DFT results

Calculations on samarium vanadate [I4₁/amd] with r²SCAN yield a shear modulus G of 47.2 GPa, an E of 127 GPa, a negative ratio of transverse to axial strain of 0.34, a density of 5.23 g/cm³, a bulk modulus −V(∂P/∂V) of 132 GPa and a universal anisotropy index A^U of 3.7. Measurements on it find a bulk modulus of 129 GPa (powder, high-pressure X-ray diffraction in methanol-ethanol-water).
With r²SCAN, we obtain for MgTiPt₆ [P4/mmm] a shear modulus G of 104 GPa, an E of 271 GPa, a negative ratio of transverse to axial strain of 0.30, a density of 17.1 g/cm³, a bulk modulus −V(∂P/∂V) of 231 GPa and a universal anisotropy index A^U of 0.27.
Calculations on Y₅PdAg₄ [P4/mmm] with r²SCAN yield a shear modulus G of 29.8 GPa, an E of 79.2 GPa, a negative ratio of transverse to axial strain of 0.33, a density of 6.99 g/cm³, a bulk modulus −V(∂P/∂V) of 76.5 GPa and a universal anisotropy index A^U of 0.05.
Calculations on YNiPd [Imma] with r²SCAN yield a shear modulus G of 46.0 GPa, an E of 123 GPa, a negative ratio of transverse to axial strain of 0.34, a density of 8.32 g/cm³, a bulk modulus −V(∂P/∂V) of 130 GPa and a universal anisotropy index A^U of 0.37.
Calculations on MnAl₂TiO₆ [R3] with r2SCAN+U yield a shear modulus G of 105 GPa, an E of 270 GPa, a negative ratio of transverse to axial strain of 0.29, a density of 4.40 g/cm³, a bulk modulus −V(∂P/∂V) of 210 GPa and a universal anisotropy index A^U of 0.32.
With r²SCAN, we obtain for Sc₄Zn₃Sn [R3̄m] a shear modulus G of 42.4 GPa, an E of 108 GPa, a negative ratio of transverse to axial strain of 0.27, a density of 5.28 g/cm³, a bulk modulus −V(∂P/∂V) of 79.5 GPa and a universal anisotropy index A^U of 2.5.
Calculations on Hf₂MnAl₃ [P6₃/mmc] with r²SCAN yield a shear modulus G of 101 GPa, an E of 236 GPa, a negative ratio of transverse to axial strain of 0.17, a density of 8.05 g/cm³, a bulk modulus −V(∂P/∂V) of 121 GPa and a universal anisotropy index A^U of 0.01.
With r²SCAN, we obtain for Ni₆GeSb [P4/mmm] a shear modulus G of 86.1 GPa, an E of 226 GPa, a negative ratio of transverse to axial strain of 0.31, a density of 9.62 g/cm³, a bulk modulus −V(∂P/∂V) of 200 GPa and a universal anisotropy index A^U of 0.12.
Calculations on La₂MgZnTe₅ [Cmc2₁] with r2SCAN+rVV10 yield a shear modulus G of 27.3 GPa, an E of 69.9 GPa, a negative ratio of transverse to axial strain of 0.28, a density of 6.21 g/cm³, a bulk modulus −V(∂P/∂V) of 52.5 GPa and a universal anisotropy index A^U of 0.07.
Calculations on Ca3WN4 [Pmn21] with r²SCAN yield a shear modulus G of 30.3 GPa, an E of 81.5 GPa, a negative ratio of transverse to axial strain of 0.34, a density of 4.54 g/cm³, a bulk modulus −V(∂P/∂V) of 77.3 GPa and a universal anisotropy index A^U of 2.5.
With r2SCAN+rVV10, we obtain for AgIn₅S₈ [P4̄2m] a shear modulus G of 15.4 GPa, an E of 40.3 GPa, a negative ratio of transverse to axial strain of 0.31, a density of 4.43 g/cm³, a bulk modulus −V(∂P/∂V) of 33.6 GPa and a universal anisotropy index A^U of 1.8. As measured, AgIn5S8 (spinel, Fd-3m) has a density of 4.85 g/cm³ (directly measured, not X-ray).
Calculations on La₅Pb₃S [P6₃/mcm] with r²SCAN yield a shear modulus G of 31.6 GPa, an E of 79.5 GPa, a negative ratio of transverse to axial strain of 0.26, a density of 7.73 g/cm³, a bulk modulus −V(∂P/∂V) of 54.1 GPa and a universal anisotropy index A^U of 0.24.
Calculations on zinc phosphorus trisulfide [P1̄] with r2SCAN+rVV10 yield a shear modulus G of 15.1 GPa, an E of 38.2 GPa, a negative ratio of transverse to axial strain of 0.26, a density of 3.05 g/cm³, a bulk modulus −V(∂P/∂V) of 21.8 GPa and a universal anisotropy index A^U of 9.4. When Zn2P2S6 (monoclinic, C2/m) is measured, the density is 3.18 g/cm³.
With r²SCAN, we obtain for huntite-type yttrium gallium borate a shear modulus G of 69.9 GPa, an E of 188 GPa, a negative ratio of transverse to axial strain of 0.34, a density of 4.62 g/cm³, a bulk modulus −V(∂P/∂V) of 188 GPa and a universal anisotropy index A^U of 0.93.
With r²SCAN, we obtain for Fe₂NiPd₆ [Fmmm] a shear modulus G of 64.4 GPa, an E of 173 GPa, a negative ratio of transverse to axial strain of 0.34, a density of 10.7 g/cm³, a bulk modulus −V(∂P/∂V) of 181 GPa and a universal anisotropy index A^U of 1.0.
With r²SCAN, we obtain for post-perovskite sodium zinc fluoride a shear modulus G of 31.8 GPa, an E of 83.4 GPa, a negative ratio of transverse to axial strain of 0.31, a density of 4.28 g/cm³, a bulk modulus −V(∂P/∂V) of 72.5 GPa and a universal anisotropy index A^U of 0.70. Experiment gives it a bulk modulus of 69.88 GPa (synchrotron X-ray diffraction in a diamond anvil cell).